* tetragonal Al2 Cu4 Mg1 Mn1 in P4/mmm: PET-OMat-S (machine-learned potential) (remark: not the ground state) bulk modulus K 107 GPa
* hexagonal triiron nitride in P6322: DFT-LDA density of states within about 0.2 eV of the Fermi energy 1.022 states/eV per atom, spin polarization near the Fermi level -27.13 %, maximum local spin moment 1.625 μ_B [experiment: ordered moment 2 μB (powder, for Fe, SQUID magnetometry)]
* orthorhombic Be2 Mg3 Se2 Te3 in Imm2: r²SCAN V/N 26 Å³/atom
* trigonal Pt4 S4 Se6 Ti1 in P3m1, [1-100]–[0001] shear strain: +4.5%: rev-vdW-DF2 density of states within about 0.4 eV of the Fermi energy 0.311 states/eV per atom, strain energy 3.007 meV/atom, shear stress component 0.976 GPa
* cubic Ga1 Hg1 Ir2 in Fm-3m: TM density of states within about 0.2 eV of the Fermi energy 0.327 states/eV per atom, avg. Fermi velocity vF 7.118 10⁵ m/s
* tetragonal Cd1 Pb1 Se4 Zn1 in I-4, constrained to the CdZnSnSe4 lattice: TPSS calculated direct band gap 0.425 eV
* PbBeZn2S4 in P3m1: PET-OMat-S+D3(BJ) (machine-learned potential) (remark: without LO-TO splitting) highest-frequency Γ mode without LO–TO splitting 509 cm-1
* Mo4TaN4 in I4/m: GGA-PBEsol frequency of the lowest Γ-point optical mode (negative values denote imaginary frequencies) -133.0 cm-1
* monoclinic cobalt digermanide in C2/m, (001) biaxial strain, ε = +2%: r²SCAN density of states within about 0.2 eV of the Fermi energy 0.497 states/eV per atom, strain energy 8.097 meV/atom, direction-averaged in-plane stress σip (positive for tension) 4.346 GPa
* rhombohedral Nb1 Zn4 in R-3m: GGA-PBEsol calculated band gap 0.0 eV
* NbRu3O8 in C2/m, at 20 GPa: BEEF-vdW V/N 10 Å³/atom
* hexagonal Fe1 N1 Zr2 in P63/mmc: GGA-PBEsol density of states within about 0.2 eV of the Fermi energy 0.472 states/eV per atom, spin polarization near the Fermi level -7.30 %, maximum local spin moment 1.188 μ_B, local orbital moment on the most magnetic species 0.020 μ_B, Voigt–Reuss–Hill shear modulus 79.45 GPa, Hill-averaged Young's modulus 206.5 GPa
* SrHfN2O8 in P-3: HSE06+BSE lowest direct exciton binding energy 1.369 eV, energy of the first bright exciton 4.776 eV, E_onset (α = 10 μm⁻¹) 4.709 eV, reflectance R at λ = 589 nm 9.824 %, index of refraction at 589 nm 1.913
* orthorhombic aluminum vanadate in Cmcm: GGA-PBEsol ΔHf -2.7 eV per atom
* monoclinic C1 Cl3 F3 Si1 in C2/m, [100] axis strained uniaxially by +2.4%: HSE06+D3 calculated direct band gap 7.956 eV
* 1T-hafnium diselenide, under uniaxial strain of +4.5% in the [1-100] direction, other dimensions fixed: DFT-LDA strain energy 18.18 meV/atom, uniaxial stress σ (positive in tension) 5.441 GPa